Computed values

## IrMoO5 (Amm2)
PET-OMat-S (machine-learned potential) results
bulk elastic modulus: 180 GPa

## chalcopyrite AgAlSe2, +1% biaxial strain in the (001) plane
HSE results
average volume per atom: 24.9 Å³/atom
expt.: unstrained AgAlSe2 (I-42d): volume = 23.83 Å³/atom (diffraction)